r²SCAN predicts that ordered Si0.5Ge0.5 in P6_3mc (remark: without LO-TO splitting) has a highest phonon wavenumber at q = 0 (without LO–TO splitting) of 416 cm^-1. Experiment gives Si0.5Ge0.5 (diamond-type random alloy, Fd-3m) a highest zone-centre phonon of 490 cm⁻¹ (film, 300 K, Raman scattering).

MACE-MPA-0 (machine-learned potential) predicts that Ti2LaBaO5 in P4/mmm (remark: without LO-TO splitting) has a highest phonon wavenumber at q = 0 (without LO–TO splitting) of 438 cm^-1.

PBEsol predicts that NbTa2Si2C5 in P3m1 (remark: without LO-TO splitting) has a highest phonon wavenumber at q = 0 (without LO–TO splitting) of 771 cm^-1.

HSE06 predicts that CaAsH in P21/m (remark: without LO-TO splitting) has a highest phonon wavenumber at q = 0 (without LO–TO splitting) of 2003 cm^-1.

r²SCAN gives Sn4AuPdMg2Ba4 in Imm2 (remark: without LO-TO splitting) a highest phonon wavenumber at q = 0 (without LO–TO splitting) of 271 cm^-1.

SevenNet-0 (machine-learned potential) gives TaSc6SbO2 in Fm-3m (remark: without LO-TO splitting) a highest phonon wavenumber at q = 0 (without LO–TO splitting) of 308 cm^-1.

HISS predicts that W4Nb in I4/m (remark: without LO-TO splitting) has a highest phonon wavenumber at q = 0 (without LO–TO splitting) of 278 cm^-1.

PBEsol gives CdIn2S4 in I4/m (remark: without LO-TO splitting) a highest phonon wavenumber at q = 0 (without LO–TO splitting) of 338 cm^-1. Experiment gives CdIn2S4 (spinel, Fd-3m) a highest zone-centre phonon of 366 cm⁻¹ (300 K, A1g, Raman).

MACE-MPA-0 (machine-learned potential) predicts that GaPd2Ta in P4/mmm (remark: without LO-TO splitting) has a highest phonon wavenumber at q = 0 (without LO–TO splitting) of 186 cm^-1.

PBEsol gives GaAl4Ni in P4/mmm (remark: without LO-TO splitting) a highest phonon wavenumber at q = 0 (without LO–TO splitting) of 339 cm^-1.

rigid-ion Morse (force field) gives Zn3Sr2O5 in Immm (remark: without LO-TO splitting) a highest phonon wavenumber at q = 0 (without LO–TO splitting) of 633 cm^-1.

PBEsol predicts that MoTaSi in P-62m (remark: without LO-TO splitting) has a highest phonon wavenumber at q = 0 (without LO–TO splitting) of 468 cm^-1.

PBEsol+D4 predicts that LaBaNO in R3m (remark: doubtful: the cell's symmetry or starting geometry may have kept it from a lower structure; without LO-TO splitting) has a highest phonon wavenumber at q = 0 (without LO–TO splitting) of 449 cm^-1.

r²SCAN gives Zr3Sc3Ru2Pd4 in I4/mmm (+0.8% biaxial strain in the (110) plane) (remark: without LO-TO splitting) a highest phonon wavenumber at q = 0 (without LO–TO splitting) of 259 cm^-1.

PET-OMat-S+D3(BJ) (machine-learned potential) gives CuGaSeTe in I212121 (remark: without LO-TO splitting) a highest phonon wavenumber at q = 0 (without LO–TO splitting) of 223 cm^-1.

r²SCAN predicts that PtNb2 in I4/mcm (ε_biax = -1.6% in the (001) plane) (remark: without LO-TO splitting) has a highest phonon wavenumber at q = 0 (without LO–TO splitting) of 261 cm^-1.

HSE12 predicts that YSc2InN in P4/mmm (+0.75% uniaxial strain along [110]) (remark: without LO-TO splitting) has a highest phonon wavenumber at q = 0 (without LO–TO splitting) of 483 cm^-1.

PET-OMat-S (machine-learned potential) predicts that ZnMgCd4Se5Te in Cm (ε_biax = -3% in the (001) plane) (remark: without LO-TO splitting) has a highest phonon wavenumber at q = 0 (without LO–TO splitting) of 299 cm^-1.

PBEsol predicts that Ta2Si in P-3m1 (-2% biaxial strain in the (10-10) plane) (remark: without LO-TO splitting) has a highest phonon wavenumber at q = 0 (without LO–TO splitting) of 434 cm^-1.

PBEsol predicts that LiInO2 in R-3m (remark: without LO-TO splitting) has a highest phonon wavenumber at q = 0 (without LO–TO splitting) of 486 cm^-1.

PBEsol predicts that CuMnN in P4/nmm (at 12 GPa) (remark: without LO-TO splitting) has a highest phonon wavenumber at q = 0 (without LO–TO splitting) of 554 cm^-1.

HSE06 predicts that Au3Cu in Pm-3m (remark: without LO-TO splitting) has a highest phonon wavenumber at q = 0 (without LO–TO splitting) of 154 cm^-1.

HSE06 predicts that Pb6SSe5 in C2/m (ε_biax = -0.5% in the (100) plane) (remark: without LO-TO splitting) has a highest phonon wavenumber at q = 0 (without LO–TO splitting) of 167 cm^-1.

r²SCAN+D3(BJ) predicts that ordered Ti0.5Hf0.5SSe in P-3m1 (at 6 GPa) (remark: without LO-TO splitting) has a highest phonon wavenumber at q = 0 (without LO–TO splitting) of 359 cm^-1.

PBEsol gives Al2In3N3P2 in R3m (in the Ga3Al2N3P2 lattice) (remark: without LO-TO splitting) a highest phonon wavenumber at q = 0 (without LO–TO splitting) of 824 cm^-1.

PBEsol predicts that CuMgCa in P4/nmm (remark: without LO-TO splitting) has a highest phonon wavenumber at q = 0 (without LO–TO splitting) of 289 cm^-1.

HSE12+SOC predicts that hexagonal WC in P-6m2 (remark: without LO-TO splitting) has a highest phonon wavenumber at q = 0 (without LO–TO splitting) of 658 cm^-1.

spline MEAM (force field) predicts that β-wolfram (ε_biax = -0.75% in the (001) plane) (remark: without LO-TO splitting) has a highest phonon wavenumber at q = 0 (without LO–TO splitting) of 258 cm^-1.

PBEsol gives NiPdO2 in R-3m (+1% biaxial (0001) strain at constant perpendicular cell length) (remark: without LO-TO splitting) a highest phonon wavenumber at q = 0 (without LO–TO splitting) of 611 cm^-1.

HSE06 gives CrWZr4 in P4/mmm (in the Ta4WCr lattice) (remark: doubtful; without LO-TO splitting) a highest phonon wavenumber at q = 0 (without LO–TO splitting) of 263 cm^-1.

PBEsol gives rhombohedral elemental bismuth (uniaxial ε_[1-100] = +3%, ε⊥ = 0) (remark: without LO-TO splitting) a highest phonon wavenumber at q = 0 (without LO–TO splitting) of 94 cm^-1. As measured, unstrained Bi (rhombohedral, R-3m) has a highest zone-centre phonon of 100 cm⁻¹ (inelastic neutron scattering).

r²SCAN predicts that Y2C3N6 in C2/m (ε_biax = -3% in the (001) plane) (remark: without LO-TO splitting) has a highest phonon wavenumber at q = 0 (without LO–TO splitting) of 2127 cm^-1.